BaMoF6 [R-3]
functional: MACE-MPA-0 (machine-learned potential)
bulk modulus: 25 GPa

cubic SnTe, Ru-on-Sn substitution, 1/16 substitution
functional: HISS
theoretical widest gap near the Fermi level: 0.299 eV
theoretical gap between filled and empty levels: 0.299 eV
measured: undoped SnTe (NaCl type, Fm-3m): band gap 0.18 eV (300 K)

WMo2S6 [Cm], sheet, 1 layer
functional: SevenNet-l3i5+D3(BJ) (machine-learned potential)
cleavage energy: 0.54 J/m2

cubic Ba4Cu3O6Se [Im-3m], neutral O-site vacancy, 28-atom supercell
functional: r²SCAN+D3(BJ)-ATM
density of states within about 0.4 eV of the Fermi level: 0.204 states/eV per atom

tetragonal BaZn2AlGe [I4mm], neutral Zn-site vacancy, 25-atom supercell
functional: rev-vdW-DF2
density of states within about 0.4 eV of the Fermi level: 0.357 states/eV per atom

ScInMnSe3 [Cmcm], Pb substituting for In, 1 in 6
functional: DFT-HSE06
remark: not the ground state; doubtful: it includes the strain energy of another functional's geometry
substitution energy: 0.53 eV

tetragonal Ag2AlBSe4 [I-4]
functional: MACE-MPA-0 (machine-learned potential)
shear modulus (Hill average): 15.90 GPa
Young's modulus (Hill average): 43.74 GPa
elastic constant C11: 80.69 GPa
elastic constant C12: 54.78 GPa
elastic constant C13: 50.09 GPa
elastic constant C33: 62.76 GPa

tetragonal Ti5WRu4 [P4/mmm]
functional: DFT-PBEsol
lowest optical phonon at the zone centre (negative if imaginary): 63.59 cm⁻¹

orthorhombic Ta3V2Mo3 (010) surface [Immm], t_film = 6.7 Å
functional: r²SCAN+SOC
density of states within about 0.2 eV of the Fermi level: 0.970 states/eV per atom

monoclinic SrWO4 [P2/c]
functional: DD-r²SCANH
theoretical band gap: 5.68 eV

monoclinic AlNbO4 [C2/c]
functional: HLE16
mean electronic relative permittivity: 5.536
long-wavelength refractive index (mean over directions): 2.353

hexagonal CaNiSi2 [P63/mmc]
functional: SevenNet-0 (machine-learned potential)
shear modulus (Hill average): 20.56 GPa
Young's modulus (Hill average): 56.33 GPa
elastic constant C11: 120.9 GPa
elastic constant C12: 85.48 GPa
elastic constant C13: 52.26 GPa
elastic constant C33: 73.46 GPa

AlB2 [P6/mmm]
functional: DFT (LDA)
density of states within about 0.4 eV of the Fermi level: 0.138 states/eV per atom

Mg3PdZn, film with its surfaces parallel to the (110) planes, slab thickness of about 9 Å, indexed in the ordered cell, Mg atoms nearest the surface replaced with Cd
functional: DFT-PBEsol
work function: 3.95 eV

monoclinic Sr2V2O7 (110) surface [C2/m], t_film = 5.9 Å
functional: DFT-HSE06
mean distance to the nearest neighbour: 1.814 Å
distance between the film's outermost nuclei: 4.449 Å
shortest distance between two atoms: 1.659 Å

orthorhombic Zr2Sn [Pnma]
functional: DFT-PBEsol
remark: without LO-TO splitting
highest zone-center phonon frequency: 211 cm-1

tetragonal NbSi4C5 [I-4m2], Ge-on-C substitution (site 2 of 3), 1/25 substitution
functional: vdW-DF2
remark: doubtful: it includes the strain energy of another functional's geometry
substitution energy: 3.97 eV

orthorhombic CaMgCu (100) surface [Pbcm], t_film = 17.1 Å
functional: vdW-DF2
remark: doubtful: it includes the strain energy of another functional's geometry
surface energy: 0.79 J/m2

monoclinic Fe2Pt2PdNi (010) surface [Cm], t_film = 5.7 Å
functional: EAM (force field)
surface energy: 2.29 J/m2

rhombohedral Rb2O [R-3m]
functional: PET-OMat-S (machine-learned potential)
volume: 34.1 Å³/atom
measured: Rb2O (Fm-3m): volume 25.52 Å³/atom (diffraction)

monoclinic Ga2AlAs3 [P21], neutral Ga-on-Al antisite, 72-atom supercell
functional: GW (G0W0 from PBEsol)
theoretical widest gap near the Fermi level: 1.552 eV
theoretical gap between filled and empty levels: 1.552 eV

MgCr5Te3Se5 [Cm]
functional: optB88-vdW
net magnetic moment: 1.14 μB/atom

tetragonal Hf5NbFe4 (110) surface [P4/mmm], t_film = 6.6 Å
functional: DFT-r2SCAN
work function: 4.43 eV

rhombohedral BaSrBiSbO6 [R3]
functional: HISS
theoretical widest gap near the Fermi level: 3.635 eV
theoretical gap between filled and empty levels: 3.635 eV

W5MoN6 [P3m1], neutral N vacancy (site 3 of 6), 48-atom cell
functional: HSE03
density of states within about 0.4 eV of the Fermi level: 0.582 states/eV per atom

tetragonal BaMn2Bi2 [I4/mmm]
functional: HSEsol
remark: not the ground state
theoretical band gap: 0.00 eV

Zr4Sb2AsP [P-3m1], (11-20) surface, 3.8 Å film
functional: DFT-PBEsol
surface energy: 1.31 J/m2

orthorhombic SrLaSi3 (001) surface [Cmcm], t_film = 14.1 Å
functional: r²SCAN+SOC
density of states within about 0.2 eV of the Fermi level: 0.522 states/eV per atom

orthorhombic Ca6AgGa5 [Cmmm]
functional: DFT-r2SCAN
remark: doubtful: it includes the strain energy of another functional's geometry
formation energy: -0.44 eV/atom

BaSrGe2 [Pmc21], (010) surface, 18.8 Å film
functional: r²SCAN+D3(BJ)-ATM
surface energy: 0.83 J/m2

Hf2TiS5Se, neutral Se-on-S antisite (site 2 of 5) in a sheet, supercell size: 27 atoms, reference: pure elements
functional: DFT-r2SCAN
formation energy: 0.42 eV

monoclinic BeP2 [P21/c]
functional: DFT-PBEsol
formation energy: -0.34 eV/atom